TaSi₂ (tantalum disilicide) (Pnma) | DFT-PBEsol | mean atomic volume: 15.1 Å³/atom; vs experiment: TaSi2 (P6422): volume = 14.47 Å³/atom (diffraction)
Pt3PdCo4 (P4mm) | DFT-PBEsol (remark: without LO-TO splitting) | top zone-centre optical mode: 274 cm⁻¹
NiAs-type scandium monotelluride | MS2 | electronic density of states near the Fermi level (within about 0.2 eV): 0.753 states/eV per atom
CdHg₃S₄ (P4̄3m) | rSCAN (remark: doubtful: the gap is so narrow that the bands may be inverted) | average electron effective mass: 0.04 m₀
Mg₂SnS₄ (I4̄2m), (100) plane strained biaxially by +3.6%, remaining dimensions unchanged | B1WC | calculated smallest valence-to-conduction band gap at the same k-point: 3.506 eV; vs experiment: unstrained Mg2SnS4 (orthorhombic, Pnma): band gap = 2.05 eV (approximate)
BAlN₂ (Pca2₁), -3% isotropic strain within the (001) plane | HSE06@PBE | calculated E_gap: 6.00 eV
PtZn₂Ga (P6₃/mmc) | DFT (r2SCAN) | ρ_calc: 10.48 g/cm^3 | avg. NN distance r_NN: 2.533 Å | a: 4.244 Å | unit-cell parameter c: 8.031 Å | average Ga-site bond length (3 nearest neighbors): 2.451 Å
Li2PbSnS2Se2 (P2) | mBJ | calculated E_gap: 2.55 eV
Mg₃TeSe₂ (Immm), +2% isotropic strain within the (010) plane | WC | mean atomic volume: 23.3 Å³/atom
AgGaTe2 (I-42d), +0.5% uniaxial strain along [110] | hybrid DFT (HSE06) | a: 6.390 Å | unit-cell parameter c: 12.11 Å | ρ_calc: 5.814 g/cm^3 | avg. NN distance r_NN: 2.681 Å | shortest bond length from Te to its first coordination sphere: 2.642 Å | distance from Te to its farthest first-shell neighbor: 2.802 Å; vs experiment: unstrained AgGaTe2 (chalcopyrite, I-42d): a = 6.283, c = 11.94 Å, density = 6.05 g/cm³ (X-ray)
AlB2-type hafnium diboride, [0001] axis strained by +3%, remaining dimensions unchanged | DFT-PBEsol | lowest optical phonon frequency at Γ (imaginary shown as negative): 425.4 cm⁻¹
NbWMn₄ (P3̄m1) | DFT (r2SCAN) | mean atomic volume: 12.5 Å³/atom
Ti₃TaCo₄Al₄ (Pmm2), -0.5% isotropic strain within the (001) plane | DFT-PBEsol | mean atomic volume: 13.4 Å³/atom
CsLaSn₂O₆ (P4/mmm), -0.5% uniaxial deformation along [001] | DFT (r2SCAN) | mean atomic volume: 13.9 Å³/atom
Ba₃SrZn₃H₁₄ (P31m) | DFT-PBEsol | average electron effective mass: 0.93 m₀
KLi₂Pb₂Cl₈ (P1̄) | PET-MAD-S 1.6 (machine-learned potential) | Hill shear modulus: 4.59 GPa | Young's modulus (Voigt–Reuss–Hill average): 11.91 GPa | Poisson's ratio (Voigt–Reuss–Hill average): 0.298 | polycrystalline longitudinal sound velocity: 2.226 km/s | transverse wave speed c_T in a polycrystalline solid: 1.193 km/s | Debye temperature from elastic constants: 128.0 K
thiourea (thiocarbamide) (Pnma) | PET-OMat-S+D3(BJ) (machine-learned potential) | mean atomic volume: 10.3 Å³/atom; vs experiment: volume = 11.27 Å³/atom (diffraction)
Hf₂ZrNi₄Si₄ (Immm), -1% uniaxial deformation along [001] | DFT-PBEsol | electronic density of states near the Fermi level (within about 0.4 eV): 0.369 states/eV per atom | strain energy: 1.364 meV atom⁻¹ | uniaxial normal stress (compression negative): -3.381 GPa
In₄GaN₅ (I4̄), +2.4% isotropic strain within the (001) plane | hybrid DFT (HSE06) | calculated E_gap: 0.70 eV; vs experiment: Ga0.2In0.8N (alloy, P63mc): band gap = 0.98 eV (film, 10 K, photoluminescence)
chalcopyrite copper gallium disulfide, -1% uniaxial deformation along [110] | DFT-PBEsol | harmonic mean of the directional hole effective masses: 0.326 m₀ | strain energy: 0.619 meV atom⁻¹ | uniaxial normal stress (compression negative): -1.015 GPa; vs experiment: unstrained CuGaS2 (I-42d): hole mass = 0.69 m_e (single crystal, Hall-effect analysis)
Sc₄RuAg₃ (P4/mmm) | vdW-DF2 | E_f: -0.43 eV atom⁻¹
Pd₂AlPb (P2₁/c) | PET-MAD-S 1.6 (machine-learned potential) (remark: without LO-TO splitting) | top zone-centre optical mode: 337 cm⁻¹
SrAuBi (P6₃/mmc) | PET-OMAD-S (machine-learned potential) | E_f: -0.73 eV atom⁻¹
In₆AlAs₆P (R3m), -2% isotropic strain within the (0001) plane | PET-MAD-S 1.6 (machine-learned potential) | strain energy: 8.542 meV atom⁻¹ | average in-plane stress (σ_xx + σ_yy)/2 (tensile > 0): -2.586 GPa